Computed values

compound  space group  case  functional  remark  top optical phonon [cm-1]  lab value
indium(II) sulfide (InS)  No. 166  -2% biaxial strain in the (0001) plane  rev-vdW-DF2  without LO-TO splitting  296  unstrained InS (Pnnm): highest zone-centre phonon 317.6 cm⁻¹ (single crystal, 300 K, Raman scattering)
Nb2Li2Se3S  No. 156  -1.5% uniaxial strain along [11-20]  PET-OMAD-S+D3(BJ) (machine-learned potential)  without LO-TO splitting  411  -